Ba2ZnF6 (#164) by SevenNet-0+D3(BJ) (machine-learned potential) → energy of formation -3.38 eV per atom
Na2HfWO6 (R-3) by HSE06 → energy of formation -2.56 eV per atom
Cd3PbSeTe3 (#160) by PET-OMAD-S (machine-learned potential) → energy of formation -0.33 eV per atom
ZrIrAuAl (#216) by mBEEF → energy of formation -0.75 eV per atom
Cu2ZnIn2S5 (#8) by SevenNet-0 (machine-learned potential) → energy of formation -0.55 eV per atom
germanium(IV) sulfide (#140) by LDA → energy of formation -0.17 eV per atom [lab value: GeS2 (P21/c): formation enthalpy -125 kJ/mol (at 298 K, by fluorine bomb calorimetry)]
MgScAg2 (#225) by r2SCAN → energy of formation -0.27 eV per atom
Ga3AlP3As (#25) by PBEsol → energy of formation -0.41 eV per atom
Sr3Mg2As4 (#12) by GAM → energy of formation -0.50 eV per atom
Hf2RhNiCu2Al2 (#115) by HSE06 → energy of formation -0.62 eV per atom
ScZn4Al (#216) by SevenNet-0 (machine-learned potential) → energy of formation -0.24 eV per atom
Ta4C3O (#221) by TM → energy of formation -0.81 eV per atom